Calculated properties

When undoped Sr2SnO4 (Cmce) is measured, the optical gap is 4.6 eV (roughly, at an unstated temperature, by optical absorption). With r²SCAN, we obtain for P substituting for O (site 2 of 3) in Sr2SnO4 [P42/ncm] (1 in 16) a calculated widest DOS gap near the Fermi level E_F of 1.184 eV and a calculated highest occupied to lowest unoccupied eigenvalue gap of 0.095 eV. With HSE, we obtain for Pb(V) in CaO5V2 [No. 11] (1 in 8) a calculated widest DOS gap near the Fermi level E_F of 1.469 eV, a calculated highest occupied to lowest unoccupied eigenvalue gap of 1.469 eV, a net magnetic moment of the simulation cell (spin only) of 3 μ_B and a maximum local spin moment of 0.778 μ_B. Calculations on Bi substituting for Te in Rb2KTeH [P4/mmm] (1 in 8) with r²SCAN yield a calculated widest DOS gap near the Fermi level E_F of 1.681 eV and a calculated highest occupied to lowest unoccupied eigenvalue gap of 0.552 eV. Calculations on N(O) (3-fold site) in H3LiO2 [No. 12] (1 in 16) with HSE06+D3(BJ) yield a calculated widest DOS gap near the Fermi level E_F of 5.066 eV, a calculated highest occupied to lowest unoccupied eigenvalue gap of 0.364 eV, a net magnetic moment of the simulation cell (spin only) of 1 μ_B and a maximum local spin moment of 0.180 μ_B. With r2SCAN0, we obtain for CsCu3S2 [No. 164] a calculated widest DOS gap near the Fermi level E_F of 3.562 eV and a calculated highest occupied to lowest unoccupied eigenvalue gap of 3.562 eV. With LAK, we obtain for Al4GeSiO10 [Amm2] a calculated widest DOS gap near the Fermi level E_F of 5.630 eV and a calculated highest occupied to lowest unoccupied eigenvalue gap of 5.630 eV. With PBE0, we obtain for F(O) (site 4 of 4) in BaO4Ru [No. 14] (1 in 16) a calculated widest DOS gap near the Fermi level E_F of 2.974 eV, a calculated highest occupied to lowest unoccupied eigenvalue gap of 2.974 eV, a net magnetic moment of the simulation cell (spin only) of 7 μ_B and a maximum local spin moment of 0.946 μ_B. Calculations on Mg2ScSbO6 [R3] with HSE yield a calculated widest DOS gap near the Fermi level E_F of 5.663 eV and a calculated highest occupied to lowest unoccupied eigenvalue gap of 5.663 eV. Calculations on S substituting for O (next to 1 Ge and 2 Zr) in Zr2TiGeO8 [Cmmm] (1 in 32) with HSE yield a calculated widest DOS gap near the Fermi level E_F of 2.392 eV and a calculated highest occupied to lowest unoccupied eigenvalue gap of 2.392 eV. Experimentally, undoped CuInS2 (chalcopyrite, I-42d) has a band gap of 1.53 eV (single crystal, 300 K, spectroscopic ellipsometry). With HSE, we obtain for Se substituting for Cu in chalcopyrite CuInS2 [I-42d] (1 in 8) a calculated widest DOS gap near the Fermi level E_F of 1.287 eV and a calculated highest occupied to lowest unoccupied eigenvalue gap of 0.000 eV. With HSE, we obtain for Hg substituting for Sb (site 2 of 3) in Ge2BiSb3Te8 [Cm] (1 in 9) a calculated widest DOS gap near the Fermi level E_F of 0.320 eV and a calculated highest occupied to lowest unoccupied eigenvalue gap of 0.000 eV. With HSE, we obtain for H(O) in C2FeLiO6 [No. 148] (1 in 24) (remark: not the ground state) a calculated widest DOS gap near the Fermi level E_F of 1.337 eV, a calculated highest occupied to lowest unoccupied eigenvalue gap of 0.660 eV, a net magnetic moment of the simulation cell (spin only) of 19 μ_B and a maximum local spin moment of 4.229 μ_B. With HSE, we obtain for Ge(Bi) (site 2 of 2) in BaBiO3 [No. 146] (1 in 8) a calculated widest DOS gap near the Fermi level E_F of 1.271 eV, a calculated highest occupied to lowest unoccupied eigenvalue gap of 1.159 eV, a net magnetic moment of the simulation cell (spin only) of 1 μ_B and a maximum local spin moment of 0.142 μ_B. With HSE06+D3(BJ), we obtain for neutral V(Se) (site 2 of 4) in NbReSe8W2 [No. 44] (24-atom cell) a calculated widest DOS gap near the Fermi level E_F of 0.448 eV and a calculated highest occupied to lowest unoccupied eigenvalue gap of 0.448 eV. Calculations on Cl4Cs2I2Te [No. 87] with HSE yield a calculated widest DOS gap near the Fermi level E_F of 2.370 eV and a calculated highest occupied to lowest unoccupied eigenvalue gap of 2.370 eV. With HSE, we obtain for Bi(Te) (site 1 of 2) in SSeTeZn3 [No. 6] (1 in 4) a calculated widest DOS gap near the Fermi level E_F of 0.631 eV and a calculated highest occupied to lowest unoccupied eigenvalue gap of 0.000 eV. With r²SCAN, we obtain for CsTlIn2I4 [P2/m] a calculated widest DOS gap near the Fermi level E_F of 2.284 eV and a calculated highest occupied to lowest unoccupied eigenvalue gap of 2.284 eV. With LDA, we obtain for InAlO3 [R3c] a calculated widest DOS gap near the Fermi level E_F of 2.445 eV and a calculated highest occupied to lowest unoccupied eigenvalue gap of 2.445 eV. Calculations on a neutral Li vacancy in LiBaSb [P63/mmc] (24-atom cell) with GAM yield a calculated widest DOS gap near the Fermi level E_F of 0.494 eV and a calculated highest occupied to lowest unoccupied eigenvalue gap of 0.000 eV. Calculations on Ba4SrTe5 [R-3m] with PBEsol+D3(BJ) yield a calculated widest DOS gap near the Fermi level E_F of 1.547 eV and a calculated highest occupied to lowest unoccupied eigenvalue gap of 1.547 eV. With mBJ, we obtain for chalcopyrite BeP2Si a calculated widest DOS gap near the Fermi level E_F of 1.988 eV and a calculated highest occupied to lowest unoccupied eigenvalue gap of 1.988 eV. Calculations on neutral Cd(Si) in thenardite-type Cd2O4Si (28-atom cell) with HSE yield a calculated widest DOS gap near the Fermi level E_F of 1.695 eV, a calculated highest occupied to lowest unoccupied eigenvalue gap of 0.732 eV, a net magnetic moment of the simulation cell (spin only) of 2 μ_B and a maximum local spin moment of 0.405 μ_B. With r²SCAN, we obtain for Zn4P6N12S [I-43m] a calculated widest DOS gap near the Fermi level E_F of 4.792 eV and a calculated highest occupied to lowest unoccupied eigenvalue gap of 4.792 eV. Experiment gives undoped O4TiZn2 (cubic inverse spinel, Fd-3m) an optical gap of 3.44 eV (direct Tauc plot, phase assigned within multiphase powder, diffuse reflectance Tauc plot). Calculations on Bi(Zn) (6-fold site) in tetragonal O4TiZn2 (1 in 8) with r2SCAN+D3(BJ) yield a calculated widest DOS gap near the Fermi level E_F of 1.503 eV and a calculated highest occupied to lowest unoccupied eigenvalue gap of 0.000 eV.